Calculated properties

crystal, symmetry, system, theory, remark, V/N [Å^3/atom], expt.
NiFe3B2, Fmm2, -, DFT-PBEsol, -, 9, -
Na2SeO, P-6m2, under 2.5 GPa pressure, DFT-PBE, -, 18, -
fcc Fe, Fm-3m, -, DFT-PBE, not the ground state, 11, volume 11.58 Å³/atom (diffraction)
VWCrO6, P-42_1m, -, DFT-PBEsol, -, 10, -
InAgI4, R-3m, -, PBE+D3(BJ), -, 33, -
IrLaPb2O6, R-3, -, MACE-MPA-0 (machine-learned potential), -, 16, -
TaP, I4_1md, -, DFT-PBE, -, 16, -
AlInAg2O4, P-1, C2/m configuration, DFT (LDA), -, 12, -